{"formula": "LuIn3GaN5", "sg": "R3m, #160", "xc": "r²SCAN", "hole mass (harmonic mean over directions) [m_e]": 0.529}
{"formula": "TaMnTe4", "sg": "P2/m, #10", "xc": "LDA", "density of states within about 0.2 eV of the Fermi level [states/eV per atom]": 0.669, "spin polarisation near the Fermi level [%]": 1.83, "largest spin moment on one atom [μB]": 3.244}
{"formula": "Ca3Zn3BiSb2H3", "sg": "R3", "xc": "PBEsol", "static dielectric constant": 23}
{"formula": "Zr2PbGeS6Se2", "sg": "Cm, #8", "case": "(100) biaxial strain, ε = +1%", "xc": "PET-MAD-S 1.6+D3(BJ) (machine-learned potential)", "volume [Å³ per atom]": 24}
{"formula": "ScInGaAl", "sg": "Pmmm, #47", "xc": "WC", "computed band gap [eV]": 0.0}
{"formula": "VSeCl", "sg": "C2/m, #12", "xc": "HSE06+D3(BJ)", "remark": "doubtful: the run may have ended in a false, metastable or unconverged electronic or spin state", "density of states within about 0.2 eV of the Fermi level [states/eV per atom]": 0.128, "spin polarisation near the Fermi level [%]": -0.34, "largest spin moment on one atom [μB]": 0.620}
{"formula": "InGaAl2SbAs3", "sg": "Cm", "xc": "PBEsol", "volume [Å³ per atom]": 21}
{"formula": "wurtzite GaP", "sg": "P63mc, #186", "case": "(11-20) biaxial strain, ε = +1.5%", "observed": "GaP (P63mc): band gap = 2.19 eV (nanostructure, film, 10 K, photoluminescence excitation)", "xc": "sX-LDA", "computed band gap [eV]": 1.6}
{"formula": "Cu2CdSnS2Te2", "sg": "C2, #5", "xc": "MACE-MPA-0 (machine-learned potential)", "shear modulus (Hill average) [GPa]": 16.52, "Young's modulus (Hill average) [GPa]": 44.33, "highest zone-centre vibration of the computed cell [cm⁻¹]": 273.8, "Poisson's ratio (Hill average)": 0.341, "longitudinal speed of sound in a polycrystal [km/s]": 3.568, "transverse speed of sound in a polycrystal [km/s]": 1.752}
{"formula": "CaSnTe2", "sg": "P4/mmm, #123", "case": "(001) biaxial strain, ε = -3%", "xc": "PBEsol", "energy relative to the unstrained cell [meV/atom]": 24.38, "mean in-plane stress, positive in tension [GPa]": -4.439}
{"formula": "AuAs", "sg": "P21/m, #11", "case": "fixed AuSb cell", "xc": "HSE06", "computed band gap [eV]": 0.0}
{"formula": "Ba2SeH2", "sg": "P-3m1, #164", "case": "at p = 8 GPa", "xc": "BLYP", "volume [Å³ per atom]": 24}
{"formula": "TiIrRhGa", "sg": "I-4m2, #119", "xc": "PBEsol", "formation energy [eV per atom]": -0.9}
{"formula": "ZnAsP", "sg": "Cm, #8", "xc": "vdW-DF3-opt2", "formation energy [eV per atom]": 0.2}
{"formula": "B3AlP2Sb2", "sg": "P3m1, #156", "xc": "HSE06", "lowest optical phonon at the zone centre (negative if imaginary) [cm⁻¹]": 50.85}
{"formula": "SrAuO2", "sg": "P4/mmm, #123", "xc": "r²SCAN", "volume [Å³ per atom]": 15}
{"formula": "NaLiTa2S4", "sg": "P-3m1, #164", "case": "(0001) biaxial strain, ε = -0.5%", "xc": "r²SCAN", "lowest optical phonon at the zone centre (negative if imaginary) [cm⁻¹]": 45.87}
{"formula": "Ba2SrPbPt2O6", "sg": "Cm", "xc": "HSE06", "remark": "doubtful", "mean electron effective mass [electron masses]": 0.44}
{"formula": "BaAlAu2Ga", "sg": "I-4m2, #119", "xc": "PET-OMat-S (machine-learned potential)", "elastic constant C44 [GPa]": 26.38, "Poisson's ratio (Hill average)": 0.365, "longitudinal speed of sound in a polycrystal [km/s]": 2.930, "transverse speed of sound in a polycrystal [km/s]": 1.351, "elastic Debye temperature [K]": 157.7}
{"formula": "Ta3CrRu4", "sg": "Im-3m", "case": "on the lattice of V3CrRu4", "xc": "WC", "density of states within about 0.2 eV of the Fermi level [states/eV per atom]": 0.661, "spin polarisation near the Fermi level [%]": 31.40, "largest spin moment on one atom [μB]": 2.632}
{"formula": "Sc2PN", "sg": "R-3m", "xc": "r²SCAN", "volume [Å³ per atom]": 15}
{"formula": "NaAg3ZrSe4", "sg": "P-43m", "xc": "PET-OMAD-S (machine-learned potential)", "volume [Å³ per atom]": 27}
{"formula": "AsNS2F6", "sg": "C2/m, #12", "xc": "rVV10", "lowest optical phonon at the zone centre (negative if imaginary) [cm⁻¹]": 53.62}
{"formula": "Al2PBi", "sg": "Pmc21", "xc": "PET-OMAD-S (machine-learned potential)", "bulk modulus [GPa]": 59}
{"formula": "TiAuIn", "sg": "F-43m, #216", "xc": "r²SCAN", "hole mass (harmonic mean over directions) [m_e]": 0.933}
{"formula": "LaScSe3", "sg": "Pnma, #62", "xc": "PET-OMat-S+D3(BJ) (machine-learned potential)", "shear modulus (Hill average) [GPa]": 29.99, "Young's modulus (Hill average) [GPa]": 77.83, "Poisson's ratio (Hill average)": 0.297, "longitudinal speed of sound in a polycrystal [km/s]": 4.318, "transverse speed of sound in a polycrystal [km/s]": 2.318, "elastic Debye temperature [K]": 263.4}
{"formula": "Sc2SnAs", "sg": "R-3m, #166", "xc": "r²SCAN", "remark": "without LO-TO splitting", "highest zone-center phonon frequency [cm⁻¹]": 267}
{"formula": "WTiGeSi3", "sg": "P4/mmm, #123", "xc": "r²SCAN", "resistivity at 300 K [μΩ cm]": 21}
{"formula": "L10 NiFe", "sg": "P4/mmm", "case": "-3% uniaxial strain along [100]", "xc": "MACE-MPA-0 (machine-learned potential)", "lowest optical phonon at the zone centre (negative if imaginary) [cm⁻¹]": 170.7}
{"formula": "Sc3Al3PNO6", "sg": "Cm, #8", "xc": "r²SCAN+D3(BJ)-ATM", "mean electronic relative permittivity": 5.185, "long-wavelength refractive index (mean over directions)": 2.277}
{"formula": "Mg3Y6Al2In", "sg": "Immm, #71", "xc": "PET-OMAD-S (machine-learned potential)", "lowest optical phonon at the zone centre (negative if imaginary) [cm⁻¹]": 45.46}
{"formula": "GaAs", "sg": "P42/mnm, #136", "observed": "GaAs (F-43m): volume = 22.59 Å³/atom (diffraction)", "xc": "LDA", "volume [Å³ per atom]": 24}